Simulation summary

Fe1 Pd1 [Pm-3m] (at 1.5 GPa) was studied in r2SCAN (remark: not the ground state), where its magnetic moment equals 1.77 μB per atom. When Fe1 Pd1 (alloy, Fm-3m) at ambient pressure is measured, the saturation moment per atom is 1.685 μB (magnetic induction).
Within HSE06, Ge1 Mn1 S2 [C2/m] is found to have a magnetic moment of 0.00 μB per atom.
La1 Lu1 Ru6 Sn4 [P6/mmm] (at 3 GPa) was studied in PBE, where its magnetic moment equals 0.12 μB per atom.
Within r2SCAN, Au2 Bi1 Ga1 Gd2 [P-6m2] is found to have a magnetic moment of 2.50 μB per atom.